DFT results

Crystal  Symmetry  Case  Method  Remark  Calculated energy gap [eV]  experiment
AlTiN2  Pmma, no. 51  -  HSE  -  0.00  -
TiLiTl2Cl6  P-3m1, no. 164  -  HSE  -  2.57  -
monoclinic hafnium dioxide  -  (001)-plane biaxial strain: -2.25%  GW (G₀W₀@PBE)  -  5.71  unstrained HfO2 (monoclinic, P21/c): band gap = 5.7 eV
Mg2Hf2C  R-3m, no. 166  -  HSE  -  0.00  -
VNb2Ta3As3P3  C2, no. 5  [001] axis strained uniaxially by +4.5%  GGA-PBEsol  -  0.00  -
InPt2Ti2Sb  I-42d, no. 122  (001)-plane biaxial strain: +2.4%  B1WC  -  1.43  -
GaCo2Fe  Fm-3m, no. 225  P = 4.5 GPa  r²SCAN  -  0.00  GaCo2Fe (Fm-3m) at ambient pressure: band gap = 0 eV (metallic, no gap)
La6MoO12  R-3  -  GW (G₀W₀@HSE06)  -  4.52  -
scandium dioxide  C2/m, no. 12  -  LDA  -  3.38  -
NiCo3Pt  R3m, no. 160  [010] axis strained uniaxially by -0.75%  HSE  -  0.00  -
SiH4  C2/c  at 4 GPa  r2SCAN0  -  6.86  -
LaCdSrBaTe4  Imma, no. 74  ordered Imma structure with 50% unlike-atom pairs  WC  -  0.00  -
ordered In0.625Ga0.375Te0.5Se0.5  P3m1, no. 156  -  HSE06+D3  doubtful: the cell may not be fully relaxed  0.69  -
GaKBr6  P1, no. 1  -  r2SCANh  -  3.18  -
Sn2ZrSSe5  P3m1, no. 156  -  evGW0@r2SCAN  -  1.40  -
SnAlNb4  I422, no. 97  -  PBEsol+DMFT  -  0.00  -
Li2BaSiO4  I-42m  +2% biaxial strain in the (100) plane  B3PW91  -  6.57  -
MoSnPtS6  P3m1, no. 156  -  HSE  -  0.00  -
Au3La3Sb4  I-43d, no. 220  -  GW (G₀W₀@HSE06)  -  1.11  band gap = 0.15 eV (polycrystal, optical reflectivity)
Al2Mn6O  P-3m1, no. 164  -  GGA-PBEsol  -  0.00  -
IrCo2TiSi5  P3m1, no. 156  (0001)-plane biaxial strain: -0.5%  HSE  -  0.00  -
NiPtFe4  Cmmm, no. 65  (001)-plane biaxial strain: +1.6%  PBEsol+SOC  -  0.00  -
BaLiTeF  P4/nmm, no. 129  -  r²SCAN  -  3.07  -
Rb2GeClBr3  Immm, no. 71  -  HSE  -  1.72  -